Calculated properties

At the GGA-PBE level, WC-type vanadium nitride (11-20) (8.2 Å film) shows an average DOS within approximately ±0.2 eV of the Fermi level of 0.650 states/eV per atom.
At the GGA-PBE level, B1 manganese(II) oxide (1 1 0) (9.4 Å film) (remark: not the ground state) shows a WF of 3.44 eV.
At the GGA-PBEsol level, the (010) surface of Li2LuBiS4 (space group C2/m) (9.6 Å film) shows an electron affinity (EA) of 3.87 eV.
According to GGA-PBEsol, silicon-I (0 0 1) (8.2 Å film, hydrogen-capped) has an E_vac − E_VBM of 5.13 eV.
According to rev-vdW-DF2, a sheet of InGa5Te6 (space group Cm) (1 layer) has a formation energy of -0.25 eV atom⁻¹.
At the r²SCAN level, ordered Hf0.5Ti0.5NiSn (1 1 0) (space group Pmn21) (11.5 Å film) (remark: doubtful: the gap is so narrow that the bands may be crossed or inverted) shows a calculated electronic band gap of 0.08 eV.
At the PBEsol+D3(BJ) level, MgBC (11-20) (space group P-6m2) (10.0 Å film) (remark: doubtful: it includes the strain energy of another functional's geometry) shows a surface energy γ of 2.35 J m⁻².
According to optB88-vdW, Ta substituting for Pb in Ba2PbHfO6 (space group Fm-3m) (1 in 4) has a calculated widest DOS gap near the Fermi level EF of 2.281 eV and a calculated energy separation between the highest filled and lowest empty states of 0.000 eV.
According to GGA-PBE, ordered Cs0.5Li0.5AuS (space group C2/m) has a hole conductivity effective mass (directional harmonic mean) of 1.087 mₑ.
At the GGA-PBE level, a substitutional Al impurity at the Ge site (AlGe) in cadmium germanium nitride (space group P3m1) (under +1% of biaxial strain in the (0001) plane (on the ordered crystal's own axes), 11.1% Al) (remark: doubtful) shows an average DOS within approximately ±0.4 eV of the Fermi level of 0.177 states/eV per atom.
According to GGA-PBEsol, ScBSe3 (1 0 0) (space group I-4m2) (5.4 Å film) has a surface energy γ of 0.82 J m⁻².
At the r²SCAN level, a substitutional Mg impurity at the In site (MgIn) (site 2 of 3) in ordered In0.6Al0.4As (space group R3m) (1 in 12) shows a substitution energy E_sub of 0.03 eV.
At the GGA-PBE level, RuZnB4 (space group Pmm2) shows a length of lattice vector a of 2.846 Å, a b lattice parameter of 4.771 Å, a c lattice constant of 4.073 Å, a volumetric mass density of 6.295 g/cm3, a nearest-neighbor distance averaged over all atoms of 1.897 Å and a minimum distance between any two atoms of 1.726 Å.
At the SCAN level, tellurium-I (0001) (9.9 Å film) shows a WF of 4.45 eV. In the lab, Te (P3121) shows a work function of 4.7 eV (polycrystal, preferred literature value).
According to EAM (force field), dhcp aluminum (0001) (16.4 Å film) has a surface energy γ of 0.85 J m⁻². In experiments on Al (fcc, Fm-3m), the mean surface energy is 1.169 J/m² (polycrystal, ultrasonic measurement).
According to GGA-PBEsol, the (010) surface of Ga3PAsSb (space group Imm2) (4.1 Å film) has a surface energy γ of 0.54 J m⁻².
According to HSEsol, MgSn5O6 (space group Pmm2) has a calculated electronic band gap of 0.45 eV.
At the HSE06@PBE level, the (110) surface of MgO (space group Fm-3m) (14.9 Å film) shows an electron affinity (EA) of 2.25 eV. In experiments on MgO (Fm-3m), the electron affinity is 1.2 eV.
According to LDA, a substitutional Cu impurity at the Co site (CuCo) (4-fold site) in Co5O8 (space group F-43m) (1 in 10) (remark: doubtful: it includes the strain energy of another functional's geometry) has a substitution energy E_sub of 0.53 eV.
According to r²SCAN+rVV10, zinc-blende gallium bismuthide (1 1 0) (space group F-43m) (4.5 Å film) has a calculated electronic band gap of 0.78 eV.
At the PBE+D3(BJ) level, Mg4TeSSe2 (space group I-42m) shows an electron band mass of 0.21 mₑ.
At the GGA-PBEsol level, the (11-20) surface of Ga3AsSb2 (space group P3m1) (4.3 Å film) (remark: doubtful: it includes the strain energy of another functional's geometry) shows a surface energy γ of 0.49 J m⁻².
According to LAK, ordered Ga0.6Al0.4N (space group Cm) has a calculated widest DOS gap near the Fermi level EF of 3.482 eV and a calculated energy separation between the highest filled and lowest empty states of 3.482 eV. Experimentally, Ga0.6Al0.4N (alloy, wurtzite, P63mc) has a band gap of 4.22 eV (film, 295 K, optical transmission).
At the GGA-PBEsol level, monoclinic hafnium oxide (0 1 0) (5.2 Å film) shows an E_vac − E_VBM of 3.86 eV.
At the SCAN level, a neutral Sn-on-Zn antisite defect (SnZn) in Ag6ZnSn (space group Pmm2) (32-atom cell, from the pure elements) (remark: doubtful: it includes the strain energy of another functional's geometry) shows a defect formation energy of 0.00 eV.
According to SevenNet-0+D3(BJ) (machine-learned potential), Sr2HfSnO6 (space group I4/m) has a formation energy of -2.97 eV atom⁻¹.
According to r²SCAN, ordered In0.2Ga0.4Al0.4As (0 1 0) (space group Cm) (6.2 Å film) has an electron affinity (EA) of 4.74 eV.
At the GGA-PBE level, trirutile-type magnesium tantalate (0 0 1) (9.2 Å film) shows an E_vac − E_VBM of 7.64 eV.
According to PET-OMat-S (machine-learned potential), NbMnN (1 1 0) (space group I41md) (7.4 Å film) has a surface energy γ of 1.72 J m⁻².
According to GGA-PBEsol, neutral B in an interstitial position (B_i) in CoNi3Al4 (space group Im-3m) (32-atom cell) has a maximum host-atom displacement of 0.365 Å.
According to GGA-PBE, ordered PdGe0.5Si0.5 (space group P21/m) has an average DOS within approximately ±0.2 eV of the Fermi level of 0.250 states/eV per atom.
According to r²SCAN, ordered Hf0.5Zr0.25Ti0.25N (0 1 0) (space group C2/m) (7.9 Å film) has a nearest-neighbor distance averaged over all atoms of 2.106 Å, a film thickness (nucleus to nucleus) of 6.583 Å and a minimum distance between any two atoms of 1.986 Å.